DFT results

compound & space group & system & method & remark & magnetic moment [μB per atom] & measured \\
\hline
Co₂Fe₅Ni₅ & C2/m, no. 12 & - & r2SCAN & - & 1.78 & - \\
UWB₄ & Cmmm, no. 65 & biaxially strained by +2% in the (001) plane & r2SCAN & doubtful & 0.33 & - \\
Fe₄Co₄N & I4/mmm, no. 139 & under +3.6% shear between [110] and [001] & r2SCAN & - & 1.98 & - \\
Fe₃Sn₂ & R3̄m, no. 166 & +3% [0001] uniaxial strain, lateral dimensions fixed & r2SCAN & - & 1.42 & unstrained Fe3Sn2 (R-3m): net moment 1.18 μB/atom (roughly, at 5 K) \\
Fr₂CuCl₅ & P4/mmm, no. 123 & biaxially strained by +1.5% in the (001) plane & HSE06 & doubtful: the k-mesh, or the interpolation on it, may be too coarse & 0.06 & - \\
Cs₂CrF₄ & I4/mmm, no. 139 & - & PBEsol & not the ground state & 0.00 & - \\
HfFePd6 & P4/mmm & -0.8% biaxial strain in the (001) plane & r2SCAN+rVV10 & - & 0.56 & - \\
Hf2Nb3CrN6 & P3m1 & - & r2SCAN & - & 0.21 & - \\
WCo & Pm3̄m, no. 221 & - & HSE06 & not the ground state & 1.27 & - \\
Mo₂CoGe & F4̄3m, no. 216 & using the Fe₂CoGe cell parameters & WC & - & 0.08 & - \\
MnFeCo₂Pd₄ & Pmm2, no. 25 & - & r2SCAN & - & 1.50 & - \\
Co4Ni & Immm & +1.6% biaxial strain in the (100) plane, other dimensions held & PBEsol & - & 1.42 & - \\
Gd₂Rh₃Al & R3̄m, no. 166 & at p = 2.5 GPa & PBEsol+U+SOC & - & 2.36 & - \\
Fe3Co3Ni4 & P3m1 & - & PBEsol & - & 1.43 & Fe3Co3Ni4 (alloy, Fm-3m): saturation moment per atom 1.459 μB (saturation magnetisation from 60-300 K extrapolated to 0 K) \\
tetragonal SrRuO₃ & I4/mcm, no. 140 & biaxially strained by +2.4% in the (100) plane & PBEsol & - & 0.35 & unstrained SrRuO3 (Pnma): saturation moment per atom 0.32 μB \\
Ba₂CoAu & R3m, no. 160 & - & PBEsol+SOC & - & 0.20 & - \\
Gd₉ZnGa₂ & Cmmm, no. 65 & - & optPBE-vdW & - & 5.56 & - \\
InGaCuO4 & R3m & - & rVV10 & - & 0.15 & - \\
TaVS4 & C2/m & - & LDA & - & 0.18 & - \\
CuMnO₂ & P1̄, no. 2 & +2% [100] uniaxial strain, lateral dimensions fixed & mBJ & - & 0.00 & - \\
Li4FeP2 & Immm & - & r2SCAN & - & 0.49 & - \\
VS3 & P-1 & - & rVV10 & - & 0.00 & - \\
Cs₂FeSe₂ & Ibam, no. 72 & - & HISS & - & 0.80 & - \\
CrO & P42/mmc & -2.4% biaxial strain in the (001) plane, other dimensions held & TASK & - & 0.00 & - \\
MnFe9CoPt & I4/mmm & I4/mmm order with 0% unlike pairs & BEEF-vdW & - & 2.38 & - \\
URh₂Si₂ & Fmmm, no. 69 & biaxially strained by +2.25% in the (110) plane & LDA & - & 0.00 & - \\
MoReTe4 & P-6m2 & - & PBEsol+SOC & - & 0.00 & - \\
Co₂GaGe & Fm3̄m, no. 225 & - & PBEsol+SOC & - & 0.29 & - \\
PrVO₃ & Pm3̄m, no. 221 & - & PBEsol+U+SOC & - & 0.05 & - \\
Ti4MnSe8 & R-3m & - & vdW-DF-cx & - & 0.36 & - \\
SbNiF6 & R-3 & at 3 GPa & SOGGA & - & 0.16 & - \\
UPt₂Sn & P6₃/mmc, no. 194 & biaxially strained by +2.4% in the (0001) plane & LDA & - & 0.25 & - \\